Computed values

Calculations on HgHf5 (#123) with MACE-MPA-0 (machine-learned potential) yield a lowest ω_opt(Γ) (< 0 if imaginary) of 47.29 1/cm.
Calculations on HgNa2O2 (#139) ([100] axis strained uniaxially by -1%) with PBEsol yield a c of 13.37 Å, a density of 6.037 g/cm³, a mean nearest-neighbour distance of 2.129 Å, a minimum first-shell distance around Na of 2.338 Å, a longest Na–neighbour distance in the first coordination sphere of 2.422 Å and a strain averaged over the two transverse directions of 0.164 %. When unstrained HgNa2O2 (I4/mmm) is measured, a = 3.42, c = 13.32 Å (diffraction).